DFT results

crystal; symmetry; case; expt.; functional; remark; volume [Å³/atom]
manganese; Im-3m, #229; under an applied pressure of 6 GPa; Mn (I-43m) at ambient pressure: volume 12.20 Å³/atom (diffraction); PET-OMat-S (machine-learned potential); -; 10.7
barium strontium manganese oxide (BaSrMn2O6); P-6m2, #187; -; -; PET-OMat-S (machine-learned potential); not the ground state; 13.8
Ba2BiTaO6; R-3; -; -; SevenNet-0 (machine-learned potential); -; 16.3
manganese zinc hydride (MnZnH4); Cmmm, #65; -; -; GGA-PBE; -; 8.1
InCuH2O2; P-4m2; at 6 GPa; -; PET-MAD-S 1.6 (machine-learned potential); -; 10.2
lanthanum niobate; I41/a, #88; -1% biaxial strain parallel to (001); unstrained LaNbO4 (C2/c): volume 13.85 Å³/atom (diffraction); GGA-PBE; -; 14.2
strontium magnesium bromide (SrMgBr4); P4/mmm, #123; -; -; GGA-PBE; -; 30.5
ordered Ga0.5Al0.5N; P3m1, #156; -; -; AM05; -; 11.0
luzonite-type In3GaAs4; P-43m; -; -; PET-OMAD-S (machine-learned potential); -; 26.8
molybdenum aluminum carbide (Mo4AlC3); P63/mmc, #194; uniaxial [11-20] strain of +3%; -; GGA-PBEsol; -; 12.0
lead cadmium telluride (PbCdTe2); Cm, #8; -; -; LDA; -; 29.5
ordered Ge0.875Si0.125; Cmm2, #35; -1% biaxial strain parallel to (001); -; GGA-PBEsol; -; 22.2